DFT results

We ran r2SCAN meta-GGA on ClHYb in P4/nmm and found that its average volume per atom is 16.2 A^3/atom. When boron in the (001) face of silicon at −2.3 percent strain with the antimony chemical potential set to Δμ = −0.7 eV is calculated with LDA, the potential at the clearing threshold is -0.853 eV, the average surface stress f is -0.277 N/m, the distance in Δμ to the closest phase boundary is 0.15 eV and the energy change on segregation is 0.323 eV. We ran GGA-PBE on Ga₂Pt₃Tl in P6/mmm and found that its magnetization M is 0.00 μB per atom. When WSe₂ containing 10^18.8 As atoms/cm³, grown at 1025 °C and anion richness 0.25 (0 = anion-poor, 1 = anion-rich) is calculated with r2SCAN, the log10 p (cm^-3) is 18.37, the acceptor ionization energy is 0.0903 eV and the supersaturation of the dopant is -0.474 eV. We ran GGA-PBE on Be₂CuNi in Fm3̄m and found that its density is 6.23 g/cc, its energy relative to competing phases is 21 meV atom⁻¹, its E_coh per atom is 4.20 eV per atom and its N(EF) is 0.38 per eV per atom. We ran r2SCAN meta-GGA on the C₁₁HgW₁₂ (0001) surface in P6̄m2 (another cut) and found that its specific surface energy is 1.50 J m⁻². We ran HSE06 hybrid DFT on actinium nitride in Fm3̄m and found that its calculated band gap is 0.51 eV. When the HgP₂S₆Sr (112̄0) surface in P312 (atoms: as cut) is calculated with r2SCAN+rVV10, the ionisation potential from a semi-local functional is 6.38 eV and the semilocal EA is 4.60 eV. We ran r2SCAN+rVV10 on F₆InSc in P2/c and found that its conduction-band effective mass is 0.68 m₀. We ran GGA-PBE on cubic inverse perovskite Ca₃OSi and found that its magnetization M is 0.00 μB per atom. When MgPd2 in Pnma is calculated with r2SCAN meta-GGA, the average volume per atom is 15.3 A^3/atom. When La₂O₄Zn in I4/mmm is calculated with HSE06 hybrid DFT, the calculated smallest direct gap is 2.98 eV. We ran HSE (33% exact exchange) defect energies in mass action on CuBr, doped with 10^16.5 cm⁻³ Na, grown at 120 °C with anion share 1 and found that its log10 p (cm^-3) is 18.74, its log₁₀ of the solute saturation concentration in cm⁻³ is 13.26 and its supersaturation of the dopant is 0.253 eV. When BaO₆PbSi₂ in P2₁ is calculated with HSE06 hybrid DFT, the calculated band gap is 4.88 eV. We ran r2SCAN+rVV10 on B₂Ce₃N₃Ru₂ in I4/mmm and found that its E_f is -1.21 eV per atom. Measurements on CoO2 (Cm) find a volume of 10.12 Å³/atom (diffraction). We ran r2SCAN meta-GGA on O1-CoO2 in P-3m1 and found that its average volume per atom is 10.2 A^3/atom.